## orthorhombic CoRuMoW in Pmmm, orthorhombic
MACE-MPA-0 (machine-learned potential) results
volume: 14.0 Å³ per atom

## 4H-SiC in P63mc, hexagonal, +3% biaxial strain parallel to (0001)
PET-OMat-S (machine-learned potential) results
volume: 11.1 Å³ per atom
expt.: unstrained SiC (R3m): volume = 10.33 Å³/atom (diffraction)

## CaRh2 in Fd-3m, at 10 GPa
PBE results
volume: 16.8 Å³ per atom

## LiPd3 in Pm-3m
PBE results
volume: 14.7 Å³ per atom

## ScSi2NbTe8 in Cm, -0.75% uniaxial strain along [010]
PET-MAD-S 1.6 (machine-learned potential) results
volume: 29.3 Å³ per atom

## orthorhombic Hg4MgSSe4 in Imm2, orthorhombic
PET-MAD-S 1.6+D3(BJ) (machine-learned potential) results
volume: 27.8 Å³ per atom

## tetragonal RuBiO3 in P4mm, tetragonal, under an applied pressure of 10 GPa
rev-vdW-DF2 results
volume: 12.1 Å³ per atom

## triclinic Ge2Sb2Te5 in P-1, triclinic, P-1 ordering, 50% unlike pairs
PET-MAD-S 1.6 (machine-learned potential) results
volume: 32.3 Å³ per atom

## rhombohedral GaN in R-3m, rhombohedral
PET-OMat-S (machine-learned potential) results
volume: 12.3 Å³ per atom
expt.: GaN (P63mc): volume = 11.52 Å³/atom (diffraction)

## rhombohedral ScGa3O6 in R3, rhombohedral
PBE results
volume: 10.6 Å³ per atom

## monoclinic PtZrS2Se2 in P2/m, monoclinic
PBE+D3(BJ) results
volume: 20.6 Å³ per atom

## rhombohedral Al2YLaO6 in R32, rhombohedral
PBE results
volume: 10.8 Å³ per atom